First-principles data

intermetallic Li3Au (Fm-3m) | r²SCAN+D3(BJ) | calculated band gap 0.00 eV
hexagonal GaN, -1.6% biaxial strain parallel to (11-20) | HSE06@PBE | calculated band gap 3.34 eV [experimental value: unstrained GaN (wurtzite, P63mc): band gap = 3.4 eV (optical)]